DFT results

Ca2Ga3Si3O12F (P21/m) | r2SCAN meta-GGA | mean atomic volume: 11.3 Å^3/atom
CoZrSb (No. 186) | r2SCAN meta-GGA (remark: without scattering by electrons; metallic, and in good metals electrons carry most of the heat; the lattice part leaves out scattering by electrons, so may be too high) | lattice thermal conductivity along the a axis at 300 K from the Boltzmann transport equation with r2SCAN: 9.64 W/m·K | κL along b at 300 K (r2SCAN, phonon BTE): 9.64 W/m·K | lattice thermal conductivity along [001] at 300 K obtained by solving the BTE with r2SCAN force constants: 11.33 W/m·K | average LTC at 300 K excluding isotope scattering, from r2SCAN Boltzmann transport calculations: 10.41 W/m·K | largest principal value of the r2SCAN BTE lattice thermal conductivity tensor at 300 K: 11.33 W/m·K [expt.: CoZrSb (F-43m): thermal conductivity = 19 W/(m K) (polycrystal, 295 K), thermal conductivity = 15 W/(m K) (300 K)]
chalcopyrite CuBTe₂, (110) surface plane | r2SCAN meta-GGA | ionization potential: 4.85 eV
ordered Hf₀.₅Ti₀.₅N (No. 166), (101̄4) surface plane | r2SCAN meta-GGA | workfunction: 2.35 eV
Zr₂Sc₃ (No. 63) | r²SCAN+rVV10 | E_form: 0.02 eV atom⁻¹
AlNaK₂H₂F₄ (No. 139), (001) surface plane | r²SCAN+rVV10 | surface energy γ: 0.57 J m-2
Ti₄MgGeN₄ (No. 194), (101̄8) surface plane | r2SCAN meta-GGA | surface energy γ: 2.15 J m-2
AlOs₄Si₃ (No. 123) | r²SCAN, from the Fermi surface | average unscreened plasma frequency: 5.98 eV
Zn₂SiO₄ phase II | r2SCAN meta-GGA | mean linear thermal expansion coefficient at 300 K within the full quasi-harmonic approximation (r2SCAN): 2.3 10⁻⁶/K | percentage of the positive CTE contribution offset by negative-Grüneisen modes at 300 K (r2SCAN): 38 % [expt.: Zn2SiO4 (R-3): linear thermal expansion coefficient = 3.18 10⁻⁶/K (298 to 1273 K)]
Ga₅Ta₁₀GeC₂ (No. 51), (011) surface plane | r2SCAN meta-GGA | surface energy γ: 2.33 J m-2
Al₂Pt₂Ca (No. 139) | r2SCAN meta-GGA | ρ_calc: 8.59 g/cc | signed distance to the hull of all other phases (positive above): -23 meV/atom | cohesive energy of the solid: 5.23 eV atom⁻¹ | N(EF): 0.39 per eV per atom
ordered AlAs₀.₂₅P₀.₇₅ (No. 186) | r²SCAN+rVV10 | E_form: -0.69 eV atom⁻¹
Al2SiAs2Se2 (P-42m), (103) surface | r²SCAN+rVV10 (remark: may be polar) | surface energy γ: 0.80 J m-2
Tl4Ge8S3 (R-3m), wavelength: 850, thickness: 1500, diameter: 20, bias: 2, gap: HSE06, bands: hse06 | HSE06, with r²SCAN's spin-orbit correction | calculated bandgap of the photodiode absorber: 0.60 eV
Cr₂O₄F (No. 85), gap: HSE06, wavelength: 193, thickness: 500 | r²SCAN with independent particles and HSE06's gap | α at λ = 193 nm: 80.67 per μm | maximum theoretical power conversion efficiency (PCE) of a solar absorber layer 500 nm thick: 6.6 % | independent-particle electronic dielectric constant: 5.57 | Abbe value: 7.4
C2H4B7N7 (Pm) | r²SCAN+rVV10 | mean atomic volume: 8.2 Å^3/atom